r²SCAN predicts that alpha-PbO2-type tin dioxide (remark: without LO-TO splitting) has a highest zone-center phonon of 744 cm-1. Experiment gives SnO2 (rutile, P42/mnm) a highest zone-centre phonon of 777 cm⁻¹ (single crystal, B2g mode).
DFT-LDA predicts that AgY2AsTe2 [I-4m2] has a hole mass (harmonic mean over directions) of 0.606 m_e.
PET-MAD-S 1.6+D3(BJ) (machine-learned potential) gives KSbS2 [C2/c] (-0.75% uniaxial strain along [010]) a mean lattice thermal conductivity at 300 K of 1.597 W/(m K) and a mean lattice thermal conductivity at 300 K with a single isotope of each element of 1.602 W/(m K). As measured, unstrained KSbS2 (C2/c) has a thermal conductivity of 1.58 W/(m K) (300 K).
r²SCAN+D3(BJ) gives GaAlTe3 [Cmc21] (remark: doubtful) an electron effective mass of 0.27 m_e.
LDA+SOC predicts that calcium peroxide [Cmcm] (on the lattice of SrO2) (remark: without LO-TO splitting) has a highest zone-center phonon of 890 cm-1.
GGA-PBEsol predicts that RbMgAgTe2 [I-4m2] (+0.5% uniaxial strain along [001]) has a lowest optical phonon at the zone centre (negative if imaginary) of 47.23 cm⁻¹, a mean electronic relative permittivity of 6.334 and a long-wavelength refractive index (mean over directions) of 2.517.
GGA-PBEsol gives PbSi2CGe2 [P3m1] (+3% biaxial strain in the (11-20) plane) (remark: without LO-TO splitting) a highest zone-center phonon of 687 cm-1.
AM05 predicts that BaAgPO4 [I-4] has a calculated band gap of 2.54 eV.
rVV10 gives BiSbTe5 [Cm] (remark: without LO-TO splitting) a highest zone-center phonon of 156 cm-1.
optB88-vdW predicts that In2ZrN2 [R-3m] has a formation energy of -0.76 eV/atom.
r²SCAN predicts that BaSrCu2Si2 [P-3m1] has a resistivity from phonons at 300 K (in the basal plane) of 19.75 μΩ cm, a resistivity from phonons at 300 K (along c) of 273.1 μΩ cm, an electron-phonon coupling constant λ of 0.464 and an electrons' mean free path at 300 K of 4.937 nm.
HISS+SOC gives MgCdCu [P4/nmm] a calculated band gap of 0.00 eV.
HISS+SOC gives SrScCuTe3 [P21/m] a calculated band gap of 1.01 eV.
SevenNet-0 (machine-learned potential) predicts that NaLiPdF6 [P312] has a shear modulus (Hill average) of 14.97 GPa, a Young's modulus (Hill average) of 38.87 GPa, an elastic constant C11 of 61.02 GPa, an elastic constant C12 of 28.87 GPa, an elastic constant C13 of 20.71 GPa and an elastic constant C33 of 38.27 GPa.
OFR2 predicts that Hf2ZrNbN4 [P3m1] has a calculated band gap of 0.00 eV.
HSE06+D3(BJ) gives 2H-niobium diselenide (+4.5% biaxial strain in the (0001) plane) a volume of 22.0 Å³/atom. In experiments on unstrained NbSe2 (P63/mmc), the volume is 21.44 Å³/atom (diffraction).
PET-OMat-S (machine-learned potential) predicts that GaB3As3Sb [Cm] has a bulk modulus of 91 GPa.
r²SCAN gives Sr9P5N [Cm] a calculated band gap of 1.57 eV.
GGA-PBEsol predicts that YAlO3 [R-3c] (+1.2% biaxial strain in the (0001) plane) has a calculated band gap of 4.90 eV.
optB88-vdW predicts that ScGe2SbSe5 [Cm] has a calculated band gap of 0.67 eV.
r²SCAN gives ScRu6P4 [P-6m2] a resistivity from phonons at 300 K (in the basal plane) of 95.97 μΩ cm, a resistivity from phonons at 300 K (along c) of 23.96 μΩ cm, an electron-phonon coupling constant λ of 0.523 and an electrons' mean free path at 300 K of 4.851 nm.
r²SCAN predicts that Zn4S3Se [R3m] has a formation energy of -0.95 eV/atom.
r²SCAN predicts that Ga2TeS [R3m] has a lowest optical phonon at the zone centre (negative if imaginary) of 69.61 cm⁻¹.
HSE gives Ba3Sc2ZrS5O4 [P1] a hole mass (harmonic mean over directions) of 0.849 m_e.
DFT-LDA predicts that InGaPSb [P3m1] (+6.75% shear strain between [0001] and [1-100]) (remark: without LO-TO splitting) has a highest zone-center phonon of 339 cm-1.
GGA-PBEsol gives GeHf2SiSb2 [P-4m2] a bulk modulus of 116 GPa.
GGA-PBEsol predicts that MoSi2-type Ti2Zn [I4/mmm] has a formation energy of -0.17 eV/atom.
GGA-PBEsol predicts that Hf2ZrN2 [R-3m] has a lowest optical phonon at the zone centre (negative if imaginary) of 89.33 cm⁻¹, a resistivity from phonons at 300 K (in the basal plane) of 53.56 μΩ cm, a resistivity from phonons at 300 K (along c) of 28.64 μΩ cm, an electron-phonon coupling constant λ of 0.351 and an electrons' mean free path at 300 K of 5.646 nm.
DFT-LDA gives BiPTe2S [P2/m] (remark: doubtful: it includes the strain energy of another functional's geometry) a formation energy of -0.06 eV/atom.
PET-OMAD-S (machine-learned potential) predicts that V2Ru3Zn [P4/mmm] has a formation energy of -0.29 eV/atom.
HSEsol predicts that Mg5ZnS2Te4 [P3m1] has a volume of 28.4 Å³/atom.
DD-PBE0 predicts that SrInGaSnO6 [R3] (on the lattice of SrAlInSnO6) has a calculated band gap of 4.24 eV.